{"formula": "beryllium telluride", "sg": "F-43m", "case": "-0.8% biaxial strain in the (111) plane", "xc": "B3PW91", "calculated band gap [eV]": 3.04, "experiment": "unstrained BeTe (F-43m): band gap = 2.8 eV (indirect)"}
{"formula": "C2CdFeO6", "sg": "R-3", "case": "spins alternating (10-11) planes", "xc": "PBE0", "calculated band gap [eV]": 4.17}
{"formula": "CrB-type niobium monoboride", "case": "+2% uniaxial strain along [100]", "xc": "MN15-L", "calculated band gap [eV]": 0.00, "experiment": "unstrained NbB (Cmcm): band gap = 0 eV (a metal, no gap)"}
{"formula": "AsC2CdTa4", "sg": "P-6m2", "xc": "DFT (r2SCAN)", "calculated band gap [eV]": 0.00}
{"formula": "CsHgN3O6", "sg": "R3", "case": "-1.5% biaxial strain in the (0001) plane", "xc": "HSEsol", "calculated band gap [eV]": 2.48}
{"formula": "Al2C2Cr3Mo", "sg": "P3m1", "xc": "MS-PBEl", "calculated band gap [eV]": 0.00}
{"formula": "Sr2NiTeO6", "sg": "Immm", "case": "spins up-up-down", "xc": "hybrid DFT (HSE06)", "calculated band gap [eV]": 3.34, "experiment": "Sr2NiTeO6 (C2/m): band gap = 3.71 eV (powder, 298 K, diffuse reflectance)"}
{"formula": "S6Se4Sn3V2", "sg": "P3m1", "xc": "HSE06+D3(BJ)", "calculated band gap [eV]": 0.00}
{"formula": "GaGe", "sg": "F-43m", "xc": "vdW-DF2", "calculated band gap [eV]": 0.00}
{"formula": "Fe2Pd7", "sg": "Fmmm", "case": "spins alternating (110) planes", "xc": "DFT (PBEsol)", "calculated band gap [eV]": 0.00}
{"formula": "AsCaGaO", "sg": "P6_3mc", "case": "+2.25% shear strain between [0001] and [1-100]", "xc": "hybrid DFT (HSE06)", "calculated band gap [eV]": 2.43}
{"formula": "silicon(IV) sulfide", "sg": "P4_2/nmc", "xc": "B3PW91", "calculated band gap [eV]": 3.05}
{"formula": "CdHgMgS3", "sg": "Imm2", "xc": "hybrid DFT (HSE06)", "calculated band gap [eV]": 2.02}
{"formula": "barium monoselenide", "sg": "P6_3/mmc", "xc": "r²SCANh", "calculated band gap [eV]": 2.58, "experiment": "BaSe (phase not stated): band gap = 3.42 eV (2 K, indirect, X-Γ)"}
{"formula": "C4CoFeMn2", "sg": "I-4", "case": "-3.6% uniaxial strain along [001], other dimensions held", "xc": "hybrid DFT (HSE06)", "calculated band gap [eV]": 0.00}
{"formula": "Al5CoNi4", "sg": "P3m1", "case": "-1.2% biaxial strain in the (0001) plane", "xc": "hybrid DFT (HSE06)", "calculated band gap [eV]": 0.00}